Calculated properties

Calculations on BaPb$_3$ in R$\bar{3}$m (+2.25% strain along [0001], no Poisson relaxation) with DFT (PBEsol) yield a theoretical band gap of 0.00 eV. As measured, unstrained BaPb3 (R-3m) has a band gap of 0 eV (a metal, no gap). Calculations on Fe$_2$Ir$_4$Cu$_3$ in C2/m with HSE06 hybrid DFT yield a theoretical band gap of 0.00 eV. With SG4, we obtain for Mg$_2$TiAl in P4/mmm a theoretical band gap of 0.00 eV. Calculations on tetragonal CaTiO3 in I4/mcm (+1.6% uniaxial strain along [100]) with GW (G₀W₀@r²SCAN) yield a theoretical band gap of 3.89 eV. When unstrained CaTiO3 (orthorhombic, Pnma) is measured, the band gap is 3.6 eV. Calculations on Zn$_3$Al$_2$S$_5$Se in R3 ((0001) in-plane biaxial strain of +3%) with DFT-LDA yield a theoretical band gap of 1.80 eV. With HSE06 hybrid DFT, we obtain for CaInAsS in R3m a theoretical band gap of 1.21 eV. Calculations on MnWS$_2$Se$_2$ in P$\bar{3}$m1 with PBEsol+DMFT yield a theoretical band gap of 0.00 eV. With HSE06 hybrid DFT, we obtain for 3R-ScAgO$_2$ a theoretical band gap of 3.54 eV. In experiments on it, the optical gap is 3.8 eV (powder, diffuse reflectance).